First-principles data

formula, space group, system, measured, method, remark, result
hexagonal Mo1 N2 Nb1, "P-6m2, #187", "uniaxial ε_[0001] = +1.6%, ε_⊥ = 0", -, revPBE, -, density of states within about 0.2 eV of the Fermi level 0.510 states/eV per atom; mean Fermi velocity 3.580 10⁵ m/s
orthorhombic Hf2 Nb1 Si8 Ti5, "Pmm2, #25", "(010) biaxial strain, ε = +2.4%", -, r2SCAN meta-GGA, -, longest distance from Nb to its first shell of neighbours 2.957 Å; strain normal to the (010) plane -2.357 %
rhombohedral octalithium stannate (Li8SnO6), "R-3, #148", at 9 gigapascals, -, SCAN, doubtful, hole mass (harmonic mean over directions) 1.950 m_e
cubic Au1 Zn1, "Pm-3m, #221", in the unit cell of CuZn, -, r2SCAN meta-GGA, -, bulk modulus 393 GPa
AlIn3Sb2As2, Pm, -, -, DFT (PBEsol), -, density 5.301 g/cm³; mean distance to the nearest neighbour 2.602 Å; lattice constant a 6.203 Å; lattice constant b 4.396 Å; lattice constant c 8.786 Å; β of the conventional cell 90.18 °
hexagonal As3 Ca5 H1, "P63/mcm, #193", "(0001) biaxial strain, ε = +1%", -, DFT (PBE), doubtful, electron effective mass 0.96 electron masses
cubic Co4 Nb1 W1, "F-43m, #216", -, -, MACE-MPA-0 (machine-learned potential), -, formation energy -0.1 eV per atom
Mn2ZrSnO6, R3, -, -, rigid-ion Morse (force field), -, volume 12 Å³ per atom
monoclinic Al1 Cu4 In3 O8, "P2/m, #10", -, -, PET-OMat-S (machine-learned potential), -, volume 13 Å³ per atom
trigonal Al2 Ge1 Ni9, "P-3m1, #164", -, -, vdW-DF2, -, largest spin moment on one atom 0.176 μB
MgPb, Pmma, -, -, r2SCAN meta-GGA, without LO-TO splitting, highest zone-center phonon 162 cm⁻¹
HfNbSe4, P2/m, at 2 GPa, -, PBE+D3(BJ), -, volume 21 Å³ per atom
In2GaAl3N6, P3m1, -, -, r2SCAN meta-GGA, without LO-TO splitting, highest zone-center phonon 830 cm⁻¹
tetragonal C1 Ge1 Si2, "I-42d, #122", "+2% (001) biaxial strain, out-of-plane dimension fixed", -, PET-MAD-S 1.6+D3(BJ) (machine-learned potential), -, "energy relative to the unstrained cell 10.66 meV/atom; mean in-plane stress, positive in tension 5.597 GPa"
monoclinic S5 Ta1 V1, "Pm, #6", -, -, DFT (PBEsol), -, density of states within about 0.2 eV of the Fermi level 0.642 states/eV per atom; spin polarisation near the Fermi level 18.60 %; largest spin moment on one atom 0.208 μB
hexagonal B2 Ho1 Ni7 Tb2, "P63/mmc, #194", -, -, DFT (PBE), -, formation energy -0.5 eV per atom
trigonal selenium (Se), "P3121, #152", -, -, r2SCAN+rVV10, doubtful: it includes the strain energy of another functional's geometry, energy relative to the P3221 structure 0.04 meV/atom
orthorhombic Ca3 F8 Zn1, "Cmmm, #65", -, -, DFT (PBEsol), -, volume 15 Å³ per atom
monoclinic Ge1 N4 Si2, "P21/m, #11", -1% [100] uniaxial strain, -, DFT-LDA, -, longest distance from Ge to its first shell of neighbours 1.836 Å; mean transverse strain 0.285 %
SnSSe, P-3m1, "+1.5% biaxial strain in the (0001) plane, other dimensions held", "SnSSe (alloy, P-3m1): band gap = 1.59 eV (nanostructure, diffuse reflectance)", HSE06@PBE, -, calculated band gap 1.4 eV
4H-SiC, P63mc, +0.8% uniaxial strain along [1-100], "unstrained SiC (27-layer polytype, R3m): volume = 10.34 Å³/atom (diffraction)", PBE+D3, -, volume 10 Å³ per atom
CuIn4, I4/mmm, +3% uniaxial strain along [001], -, DFT (PBE), -, "density of states within about 0.2 eV of the Fermi level 0.422 states/eV per atom; uniaxial stress, positive in tension 0.512 GPa"
C15 TaCo2, Fd-3m, -, -, DFT (PBE), -, magnetic moment 0.2 μB per atom
Ge1 In1 Sb1 Se4, -, "freestanding sheet, in the unit cell of GeBiSbSe4", -, DFT-LDA, doubtful, ionization energy 5.6 eV
MgAg4Sn, F-43m, -, -, DFT (PBE), doubtful, density of states within about 0.2 eV of the Fermi level 0.184 states/eV per atom
copper monotelluride (CuTe), -, freestanding sheet, -, DFT (PBEsol), -, lattice constant a 3.179 Å; lattice constant b 3.964 Å; mean distance to the nearest neighbour 2.576 Å; height between the outermost atoms 3.817 Å; shortest distance from Cu to its first shell of neighbours 2.576 Å; longest distance from Cu to its first shell of neighbours 2.692 Å
rhombohedral Cd1 Cu1 O2, "R3m, #160", -0.5% [0001] uniaxial strain, -, WC, -, magnetic moment 0.0 μB per atom
tetragonal Sc2CH2, "I-4m2, #119", -, -, DFT (PBEsol), -, hole mass (harmonic mean over directions) 0.543 m_e
6H-ZnS, P63mc, started as P63mc (form 2), band gap = 3.84 eV (6H), DFT (PBE), -, calculated smallest direct gap 2.036 eV
monoclinic As2 F11 I2, "C2, #5", -, -, vdW-DF2, -, density of states within about 0.4 eV of the Fermi level 0.240 states/eV per atom
LuInGa2O6, P-3m1, -, -, DFT (PBEsol), doubtful, calculated smallest direct gap 2.205 eV
cubic Cr1 Nb1 O6 Pb1 Sr1, "F-43m, #216", "(001) biaxial strain, ε = -0.75%", -, DFT (PBE), -, volume 13 Å³ per atom